Calculated properties

At the r2SCAN level, MgAu₆Ga in P4/mmm, #123 shows a worst-axis ρ0λ of 10.3 ×10⁻¹⁶ Ω m².
According to r2SCAN, Ti4V2Al3N3 in C2/c has a shortest V–N bond length of 2.02 Å, a shortest Ti–N bond length of 2.06 Å and a shortest V–Al bond length of 2.75 Å.
According to r2SCAN+rVV10, BaAgAsTe₃ in P2₁/m, #11 has a mean net atomic charge of Ag from Bader analysis of 0.07 e, a mean net atomic charge of Ba from Bader analysis of 1.38 e, a mean net atomic charge of As from Bader analysis of 0.30 e and a mean net atomic charge of Te from Bader analysis of -0.58 e.
At the r2SCAN level, Ti₅Ru₆Sn in Immm, #71 shows a ⟨V_Bader⟩(Ti) of 9.1 Å^3, a ⟨V_Bader⟩(Ru) of 19.3 Å^3 and a ⟨V_Bader⟩(Sn) of 15.8 Å^3.
At the r2SCAN level, Ag₅Ga₄ in Immm, #71 shows an energy width ΔE of the hyperbolic window of 0.00 eV and an average interband contribution to Im(ε) in the 800–2500 nm range of 65.
According to r2SCAN, ordered AgIn₀.₅Ga₀.₅O₂ in P3̄m1, #164 has a ⟨V_Bader⟩(Ag) of 19.4 Å^3, a ⟨V_Bader⟩(In) of 10.9 Å^3, a ⟨V_Bader⟩(Ga) of 7.8 Å^3 and a ⟨V_Bader⟩(O) of 12.3 Å^3.
At the r2SCAN level, Mg₄ZrZn₅ in P4/mmm, #123 shows a real part of the dielectric constant at a wavelength of 633 nm of -19 and an imaginary part of the relative permittivity at 633 nm of 24.
At the r2SCAN level, olivine Yb₂ZnS₄ shows an Yb 5d PDOS at EF (states/eV/Yb atom) of 0.014, an Yb 4f PDOS at EF (states/eV/Yb atom) of 0.77, a Zn 3d PDOS at EF (states/eV/Zn atom) of 0.010 and a S 3p PDOS at EF (states/eV/S atom) of 0.12.
At the r2SCAN level, ZrTcSb in I4/mmm, #139 shows an unsigned quadrupole coupling constant (QCC) of Tc of 18.5 MHz, a highest-frequency Tc NQR line of 3.05 MHz, an EFG Vzz (Sb) of -3.83 ×10²¹ V/m², an antimony electric field gradient (EFG) asymmetry parameter of 0.00, an unsigned quadrupole coupling constant (QCC) of Sb of 50.3 MHz and a highest-frequency Sb NQR line of 15.1 MHz.
According to r2SCAN, VCoIrAl in F4̄3m, #216 has a shortest Co–Al bond length of 2.56 Å, a shortest V–Co bond length of 2.56 Å and a shortest V–Ir bond length of 2.56 Å.
At the r2SCAN level, Sc₆GeTe₂ in Pnma, #62 shows a magnetic moment of 0.00 μB per atom.
According to r2SCAN+rVV10, C30H24CoN4O14 in P-1 has a magnetic moment of 0.04 μB per atom.
According to r2SCAN, Cu2PdGeS4 in I-42m has a ħω_p of 2.25 eV, a r.m.s. Fermi speed of 2.54 ×10⁵ m/s, a ρλ of 28.9 ×10⁻¹⁶ Ω m², an ωp,min of 1.86 eV, a Drude plasma energy (maximum over directions) of 2.42 eV and a resistivity × MFP along the best axis of 25.8 ×10⁻¹⁶ Ω m².
According to HSE06, Mn₃Fe₂O₈ in C2/m, #12 has a maximum absolute local magnetic moment on Fe (atomic-sphere integration) of 3.47 μ_B, a maximum absolute local magnetic moment on Mn (atomic-sphere integration) of 2.70 μ_B and a maximum absolute local magnetic moment on O (atomic-sphere integration) of 0.10 μ_B.
According to r2SCAN+U, Sr₆CoRu₂O₁₂ in C2/m, #12 has a volume per atom of 13.8 Å^3/atom.
According to r2SCAN, Sr₂PdPt₄Ga₃ in P4̄m2, #115 has a real part of the dielectric constant at a wavelength of 633 nm of -5.3 and an imaginary part of the relative permittivity at 633 nm of 15.
According to HSE06, BaAlIrO₆ in P312, #149 has a computed minimum direct band gap of 1.28 eV.
At the r2SCAN+rVV10 level, C4H12Cl4S2Zr in Cc shows a shortest C–H bond length of 1.09 Å, a shortest C–S bond length of 1.80 Å and a shortest Zr–Cl bond length of 2.37 Å.
At the r2SCAN+SOC level, Ba2YGaTe5 in Cmc21 shows a r²SCAN energy gap with spin-orbit interaction of 0.49 eV. Measurements on it find a band gap of 1.08 eV (powder, diffuse reflectance).
According to r2SCAN, La₅Zn₄Ge in P4/mmm, #123 has a ħω_p of 2.75 eV, a r.m.s. Fermi speed of 2.86 ×10⁵ m/s, a ρλ of 22.3 ×10⁻¹⁶ Ω m², an ωp,min of 1.95 eV, a Drude plasma energy (maximum over directions) of 3.07 eV and a resistivity × MFP along the best axis of 18.6 ×10⁻¹⁶ Ω m².
According to r2SCAN, Mo₂Cr₃B₂ in C2/m, #12 has an electronic DOS at the Fermi energy of 0.49 per eV per atom.
At the r2SCAN level, Mg2AgGe2 in P4/mbm shows a volume per atom of 19.1 Å^3/atom.
According to r2SCAN+rVV10 shifted to the HSE06 gap, AgAlCl₄ in I4̄, #82 has a direct absorption edge (α = 1 μm⁻¹) of 5.37 eV, a computed offset of the absorption onset above the band gap of 0.21 eV, a direct absorption edge (α = 10 μm⁻¹) of 6.55 eV, a direct absorption coefficient at 589 nm of 0.00 per μm and a theoretical maximum power conversion efficiency of a 0.5 μm thick solar cell from direct absorption of 0.0 %.
At the r2SCAN level, MgScTiS₄ in Imma, #74 shows a Sc 3d PDOS at EF (states/eV/Sc atom) of 0.089, a Ti 3d PDOS at EF (states/eV/Ti atom) of 1.40 and a S 3p PDOS at EF (states/eV/S atom) of 0.041.